Computed values

Formula & Symmetry & System & Theory & Remark & Result & measured \\
\hline
TlLi₃ & Fm3̄m, #225 & - & r²SCAN & - & mean atomic volume 18.3 Å³/atom & volume = 18.55 Å³/atom (diffraction) \\
MnCoO₄H & P2₁2₁2, #18 & - & r²SCAN & - & mean atomic volume 7.7 Å³/atom & - \\
GaRh₂NaP & I4mm, #107 & - & PBEsol, quasi-harmonic to first order & - & mean linear thermal expansivity at room temperature calculated with the PBEsol functional 10.7 ppm/°C; average linear thermal expansion coefficient from 300 to 1000 K calculated with PBEsol 11.5 ppm/°C; mode-averaged Grüneisen parameter at room temperature calculated with the PBEsol functional 1.43; PBEsol linear CTE along a at room temperature 9.3 ppm/°C; CTE along b at room temperature (PBEsol) 9.3 ppm/°C; axial thermal expansivity in the c direction at room temperature from DFT-PBEsol 13.6 ppm/°C & - \\
Co₂TaTi₂Si₃ & Cmcm, #63 & - & GGA-PBE & - & heat of formation -0.75 eV per atom & - \\
lithium magnesium orthosilicate & P2/c, #13 & - & r²SCAN & - & modulus of rigidity 104.1 GPa; Young's modulus of elasticity 250 GPa & - \\
AlBaH₅ & Pna2₁, #33 & gap: G0W0, wavelength: 589, thickness: 500 & r²SCAN with independent particles and G0W0's gap, where absorption reaches 1 per μm & by direct transitions alone, 0.19 eV above the indirect gap & photon energy at which the absorption coefficient reaches 1 μm⁻¹ 4.91 eV & - \\
AlNi₄Sc & F4̄3m, #216 & - & r²SCAN & - & bulk modulus 173 GPa & - \\
ZrCuKSe₃ & Cmcm, #63 & - & HSE06 & - & mean atomic volume 24.6 Å³/atom & - \\
TcTi₂ & I4/mmm, #139 & - & r²SCAN & - & maximum magnetic moment on an individual atom 0.48 μ_B; magnetization 0.30 T; magnitude of the spin polarization at the Fermi level 11 %; energetic preference for ferromagnetism over the lowest-lying alternative ordering 15 meV per magnetic atom & - \\
La2Ir3Si & R-3m & - & GGA-PBE & - & modulus of rigidity 35.9 GPa; Young's modulus of elasticity 100 GPa & - \\
Pd₃Ba₂Si₅ & Ibam, #72 & - & r²SCAN & - & heat of formation -0.59 eV per atom & - \\
Pd₆Fe₂Na & C2/m, #12 & - & r²SCAN & - & net spin moment 0.89 μ_B/atom & - \\
SrSnS3 & Pnma & - & r²SCAN & - & mean atomic volume 23.0 Å³/atom & - \\
CsCa3I6 & P-1 & - & r²SCAN+rVV10 & - & mean atomic volume 42.8 Å³/atom & - \\
Mn5Te8 & P-3m1 & - & r²SCAN & - & theoretical density 6.16 g/cm^3; energy relative to the most stable decomposition products 20 meV atom⁻¹; cohesive energy 3.08 eV per atom; total DOS at the Fermi energy 0.38 per eV per atom & - \\
Ba₃SbI₃ & Pm3̄m, #221 & - & HSE06 & - & theoretical band-gap energy 1.39 eV & - \\
VCrO₅ & P4/n, #85 & - & r²SCAN+U+rVV10 & - & maximum magnetic moment on an individual atom 0.78 μ_B; magnetization 0.00 T; energetic preference for ferromagnetism over the lowest-lying alternative ordering -6 meV per magnetic atom & - \\
PbIrZr₆ & Pm3̄, #200 & - & r²SCAN & - & net spin moment 0.00 μ_B/atom & - \\
Ca2Co2O5 & Pnma & - & r²SCAN+U & - & degree of spin polarisation of a current flowing in the best direction 0.0 %; largest altermagnetic band splitting 0.00 eV; average altermagnetic spin splitting 0.000 eV & - \\
Mg₃LiNaTe₄ & P4̄3m, #215 & - & HSEsol & - & net spin moment 0.00 μ_B/atom & - \\
Ta₃TeI₇ & P3m1, #156 & - & vdW-DF-cx & - & mean atomic volume 31.1 Å³/atom & - \\
CuTe2Br & P21/c & - & r²SCAN+D4 & - & heat of formation -0.24 eV per atom & - \\
Al₇Cu₈Ce₂Li₂ & C2/m, #12 & - & GGA-PBE & - & net spin moment 0.00 μ_B/atom & - \\
Fe₂MnSe₄ & P222, #16 & - & r²SCAN & - & mean atomic volume 26.0 Å³/atom & - \\